Computed values

When a 4H-SiC channel with an Al0.7Si0.3O0.66N0.66 dielectric is calculated with r2SCAN (remark: a learned potential made the glass), the density of the dielectric is 2.74 g cm⁻³ and the gate dielectric optical permittivity ε_opt is 3.16. We ran r²SCAN+rVV10 on NiTe2/1L-antimonene and found that its rigid work of separation is 0.302 J/m², its interlayer distance is 3.26 Å, its contact work function is 4.67 eV and its E_vac(with sheet) − E_vac(without sheet) is -0.376 eV. We ran r²SCAN+rVV10 with HSE06 band edges on Pnma SrHfO3(101) on Pnma CsPbBr3(010) and found that its valence band step from CsPbBr3 to SrHfO3 is -2.43 eV and its conduction band step from CsPbBr3 to SrHfO3 is 1.64 eV. When the orthorhombic PbO(100)/rhombohedral MgB9N(10-11) interface, lattice match 2 is calculated with r²SCAN+rVV10 with HSE06 band edges, the valence band step from MgB9N to PbO is -0.805 eV and the conduction band step from MgB9N to PbO is -0.259 eV. We ran r²SCAN+rVV10 on an orthorhombic ZnGeN2(010)/orthorhombic AlGaN2(100) [wurtzite (11-20)] stack and found that its work of separation (WoS) is 4.68 J/m², its shortest film–substrate distance is 1.86 Å and its dipole potential step across the interface is 0.689 eV. When a hexagonal GaN(10-10)/orthorhombic AlGaN2(010) [wurtzite (10-10)] stack is calculated with r²SCAN+rVV10, the work of separation (WoS) is 4.33 J/m², the shortest film–substrate distance is 1.93 Å and the dipole potential step across the interface is 0.127 eV. We ran RPBE against the same mixture relaxed again on Hf3SiC2 (P63/mmc) (compare: mixture) and found that its RPBE energy relative to the mixture of competing phases is 35 meV per atom. We ran r²SCAN+rVV10 on an orthorhombic TiSi(110)/cubic C(100) stack and found that its shortest film–substrate distance is 1.86 Å and its dipole potential step across the interface is -1.02 eV. Experimentally, Mn7C3 (Pnma) has a formation enthalpy of -110.88 kJ/mol (298 K). We ran r2SCAN on Mn7C3 (Pnma) and found that its formation energy per atom is 0.0 eV/atom. We ran r²SCAN+rVV10 with HSE06 band edges on an orthorhombic Ru5Si3(100)/hexagonal AlN(10-10) stack (remark: this method failed a lab check: a barrier's change between two metals on one substrate) and found that its φ_Bn is 3.15 eV and its φ_Bp is 2.49 eV. When an orthorhombic Cu3Ge(001)/orthorhombic NiSi(011) stack is calculated with r²SCAN+rVV10, the work of separation (WoS) is 2.31 J/m², the shortest film–substrate distance is 2.20 Å and the contact potential difference (CPD) is -0.0521 eV. We ran r²SCAN+rVV10 with HSE06 band edges on the monoclinic BiO2(100)/hexagonal WSe2(0001) interface and found that its valence band step from WSe2 to BiO2 is -1.10 eV and its conduction band step from WSe2 to BiO2 is -0.205 eV. We ran r²SCAN+rVV10 with HSE06 band edges on an α-Al(100)/cubic MgAl2O4(100) stack, lattice match 2 (remark: this method failed a lab check: a barrier's change between two metals on one substrate) and found that its φ_Bn is 2.44 eV and its φ_Bp is 4.83 eV. We ran r²SCAN+rVV10 with HSE06 band edges on the rock-salt LiF(100)/rhombohedral NaErS2(10-14) interface (remark: 4f levels left out) and found that its valence band step from NaErS2 to LiF is -4.91 eV and its conduction band step from NaErS2 to LiF is 3.80 eV. We ran r²SCAN+rVV10 on an orthorhombic Ni3B(010)/rhombohedral CuAlO2(01-12) stack (remark: this method failed a lab check: work of separation) and found that its work of separation (WoS) is 1.76 J/m². We ran r²SCAN+rVV10 on an orthorhombic Sb2Se3(100)/cubic IrP3(110) stack and found that its work of separation (WoS) is 0.878 J/m², its shortest film–substrate distance is 2.30 Å and its dipole potential step across the interface is 0.432 eV. When MoTeSe on ZrS2 is calculated with r²SCAN+rVV10 with HSE06 band edges, the conduction band step from ZrS2 to MoTeSe is 0.748 eV. When Hf6CoSb2 (P-62m) is calculated with r2SCAN, the formation energy per atom is -0.5 eV/atom. When the Pd/ZnTe(001) metal-semiconductor junction is calculated with r²SCAN with HSE06 band edges (remark: this method failed a lab check: a barrier's change between two contacts on one III–V crystal; this method failed a lab check: a barrier's change between two nitrides or other such compounds on Si or Ge), the φ_Bn is 1.26 eV and the φ_Bp is 0.698 eV. When P-3m1 MgBr2(0001) on P63mc ZnS(0001)A [4H polytype] is calculated with r²SCAN+rVV10, the work of separation (WoS) is 0.129 J/m², the shortest film–substrate distance is 3.56 Å and the dipole potential step across the interface is -0.0557 eV. When a rutile IrO2(100)/cubic ZnS(110) stack is calculated with r²SCAN+rVV10, the shortest film–substrate distance is 1.94 Å and the dipole potential step across the interface is 0.758 eV. We ran r²SCAN+rVV10 on a tetragonal BaHfN2(001)/trigonal BaMg2Bi2(0001) stack and found that its work of separation (WoS) is 1.22 J/m², its shortest film–substrate distance is 2.07 Å and its dipole potential step across the interface is -3.00 eV. We ran r²SCAN+rVV10 on a cubic YMg(100)/cubic SrS(100) stack (remark: this method failed a lab check: work of separation) and found that its work of separation (WoS) is 0.806 J/m². When Fm-3m BaF2(110) on Imma SiB3(100), fit 2 is calculated with r²SCAN+rVV10 with HSE06 band edges, the valence band step from SiB3 to BaF2 is -5.41 eV and the conduction band step from SiB3 to BaF2 is 1.23 eV. When the interface of GaSb0.75As0.25 with AlAs on In0.3125Ga0.6875As(001) is calculated with HSE06 + SOC, the conduction band step from GaSb0.75As0.25 to AlAs is -0.167 eV, the valence band step from AlAs to GaSb0.75As0.25 is 1.31 eV, the computed band gap E_g of GaSb0.75As0.25 is 0.656 eV and the computed band gap E_g of AlAs is 1.80 eV. We ran r2SCAN on In3ClF2 (P2_13) and found that its average volume per atom is 24 A^3/atom. We ran r²SCAN with HSE06 band edges on the PdIn/AlGaAs2(110) metal-semiconductor junction (remark: this method failed a lab check: a barrier's change between two contacts on one III–V crystal; this method failed a lab check: a barrier's change between two nitrides or other such compounds on Si or Ge) and found that its φ_Bn is 1.01 eV and its φ_Bp is 0.732 eV. We ran r²SCAN+rVV10 on Fm-3m CeO2(110) on F-43m ZnS(110) and found that its work of separation (WoS) is 1.25 J/m², its shortest film–substrate distance is 1.97 Å and its dipole potential step across the interface is -2.53 eV. When Ta2SiC (P63/mmc) is calculated with r2SCAN, the magnetic moment per atom is 0.0 Bohr magnetons per atom. We ran r²SCAN+rVV10 on an orthorhombic CuTe(001)/monoclinic HfO2(111) stack and found that its shortest film–substrate distance is 3.21 Å and its dipole potential step across the interface is -0.546 eV. Experiment gives Ti2AlN (P63/mmc) a bulk modulus of 176.3 GPa (ultrasonic pulse echo). We ran r2SCAN on Ti2AlN (P63/mmc) and found that its bulk modulus K is 168 GPa. We ran r²SCAN+rVV10 with HSE06 band edges on Y(0001) on top of rock salt-structured LiF(110) and found that its φ_Bn is 3.94 eV.